| Formula | Symmetry | System | measured | Method | Remark | Result |
|---|---|---|---|---|---|---|
| ZrTaNb2N4 | P3m1 | - | - | SevenNet-l3i5 (machine-learned potential) | - | lowest optical phonon at the zone centre (negative if imaginary) 92.50 cm⁻¹ |
| Ru2CaBaO6 | P4/mmm, no. 123 | - | - | MACE-MPA-0 (machine-learned potential) | - | elastic constant C44 50.47 GPa; Poisson's ratio (Hill average) 0.367; longitudinal speed of sound in a polycrystal 6.136 km/s; transverse speed of sound in a polycrystal 2.810 km/s; elastic Debye temperature 403.4 K |
| EuSiN2 | P3m1, no. 156 | - | - | PBEsol+U | - | magnetic moment 1.75 μB/atom |
| GaAlP2 | P3m1 | - | - | GGA-PBEsol | - | elastic constant C33 180.6 GPa; elastic constant C44 38.60 GPa; Poisson's ratio (Hill average) 0.265; Vickers hardness (empirical estimate) 7.218 GPa; longitudinal speed of sound in a polycrystal 6.783 km/s; transverse speed of sound in a polycrystal 3.838 km/s |
| Zn2SeTe | R3m, no. 160 | - | - | WC | - | hole mass (harmonic mean over directions) 0.186 m_e; shear modulus (Hill average) 22.80 GPa; Young's modulus (Hill average) 60.39 GPa; elastic constant C11 91.68 GPa; elastic constant C12 41.21 GPa |
| Ga4Zn | Ccce, no. 68 | - | - | r2SCAN meta-GGA | doubtful | density of states within about 0.4 eV of the Fermi level 0.334 states/eV per atom |
| Al2O3 | Pna21 | +2% biaxial strain in the (001) plane, other dimensions held | - | r2SCAN meta-GGA | - | energy relative to the unstrained cell 11.98 meV/atom; mean in-plane stress, positive in tension 10.25 GPa |
| BiScO3 | Cm, no. 8 | - | BiScO3 (C2): volume 13.73 Å³/atom (diffraction) | GGA-PBE | - | volume 14.5 Å³/atom |
| 4H-carborundum | - | initialized in the P63mc phase | Young's modulus 480 GPa (4H, single crystal, 298 K, p-type layer, doubly-clamped beams, resonant beam frequency), C11 502 GPa (hexagonal (4H, 6H), single crystal, one value given for both 4H and 6H), C12 95 GPa (hexagonal (4H, 6H), single crystal, one value given for both 4H and 6H), C13 52 GPa (4H, 300 K), C33 565 GPa (hexagonal (4H, 6H), single crystal, one value given for both 4H and 6H); SiC (phase not stated): shear modulus 181 GPa (ceramic, 99.99% purity) | MEAM (force field) | - | shear modulus (Hill average) 139.1 GPa; Young's modulus (Hill average) 347.2 GPa; elastic constant C11 449.3 GPa; elastic constant C12 193.0 GPa; elastic constant C13 51.48 GPa; elastic constant C33 575.2 GPa |
| GaAlCo2Ag2O6 | Pmm2, no. 25 | in the ferromagnetic phase | - | r2SCAN meta-GGA | - | density of states within about 0.4 eV of the Fermi level 0.062 states/eV per atom; spin polarisation near the Fermi level -62.92 %; largest spin moment on one atom 2.465 μB |
| SSi3O8 | C2 | - | - | MACE-MPA-0 (machine-learned potential) | - | lowest optical phonon at the zone centre (negative if imaginary) -108.2 cm⁻¹ |
| TlMnF3 | Pm-3m | +1.5% uniaxial strain along [001] | - | PET-OMat-S (machine-learned potential) | - | volume 16.2 Å³/atom |
| Mg2GeSiN4 | Pc | - | - | PET-OMat-S (machine-learned potential) | - | volume 11.5 Å³/atom |
| ScYB2S6 | R-3, no. 148 | - | - | revTPSS | - | hole mass (harmonic mean over directions) 0.625 m_e |
| HfGe2SiO8 | Pm, no. 6 | (001)-plane biaxial strain: +1.6% | - | r2SCANh | - | calculated band gap 3.37 eV |
| ZnK4AsP | R3m, no. 160 | -1.5% [11-20] uniaxial strain | - | r2SCAN meta-GGA | - | mean transverse strain 0.327 % |
| PbGe9 | Imm2, no. 44 | -1.5% [100] uniaxial strain | - | PET-OMAD-S (machine-learned potential) | - | volume 24.2 Å³/atom |
| Zr2SrCaO6 | Cmmm, no. 65 | - | - | WC | doubtful | hole mass (harmonic mean over directions) 1.245 m_e |
| marcasite-type iron diselenide | Pnnm, no. 58 | - | a = 4.788, b = 5.778, c = 3.582 Å (198 K, diffraction, on the paper's own axes), density 7.21 g/cm³ (ferroselite) | GGA-PBEsol | - | lattice constant a 4.725 Å; lattice constant b 5.694 Å; lattice constant c 3.549 Å; density 7.436 g/cm³; mean distance to the nearest neighbour 2.330 Å |
| Cu3AsS3 | R3c | - | - | GGA-PBEsol | - | volume 17.0 Å³/atom |
| Ti2HfN3 | C2/m, no. 12 | - | - | PET-OMat-S (machine-learned potential) | without LO-TO splitting | highest zone-center phonon 602 cm-1 |
| La2Au2GeIn | P3m1, no. 156 | - | - | r2SCAN meta-GGA | - | lattice constant a 4.638 Å; lattice constant c 8.135 Å; density 9.413 g/cm³; mean distance to the nearest neighbour 2.870 Å; shortest distance from Au to its first shell of neighbours 2.719 Å; longest distance from Au to its first shell of neighbours 2.730 Å |
| Ca4HfN4 | P-1 | +1% biaxial strain in the (100) plane | - | PET-OMat-S (machine-learned potential) | - | volume 17.3 Å³/atom |
| rock-salt ZrN | Fm-3m | - | volume 11.99 Å³/atom (diffraction) | DFT-LDA | - | volume 11.6 Å³/atom |
| IrRuGeSi | P4mm, no. 99 | (001)-plane biaxial strain: -1% | - | SevenNet-l3i5 (machine-learned potential) | - | lowest optical phonon at the zone centre (negative if imaginary) -44.34 cm⁻¹ |
| C54-titanium disilicide | - | +2% [001] uniaxial strain | - | r2SCAN meta-GGA | - | density of states within about 0.2 eV of the Fermi level 0.353 states/eV per atom |
| In3GaP4 | R3m | -1.6% biaxial strain in the (0001) plane | - | CHGNet 0.3.0+D3(BJ) (machine-learned potential) | - | volume 23.4 Å³/atom |
| WCu2Na2O6 | C2/m, no. 12 | - | - | GGA-PBEsol | - | formation energy -1.47 eV/atom |
| niobium monophosphide (NbP) | I41md, no. 109 | +2% [001] uniaxial strain | - | DFT-LDA | - | energy relative to the unstrained cell 3.947 meV/atom; uniaxial stress, positive in tension 4.117 GPa |
| Ga3InTeSe3 | P3m1, no. 156 | (0001)-plane biaxial strain: +1% | - | HSE06 hybrid DFT | - | calculated smallest direct gap 0.595 eV |
| AlGa2In3Sb6 | C222, no. 21 | - | - | r2SCAN meta-GGA | - | formation energy -0.23 eV/atom |
| Ag3Ni2Sr | P6/mmm, no. 191 | (0001)-plane biaxial strain: -0.5% | - | MACE-MPA-0 (machine-learned potential) | - | volume 19.3 Å³/atom |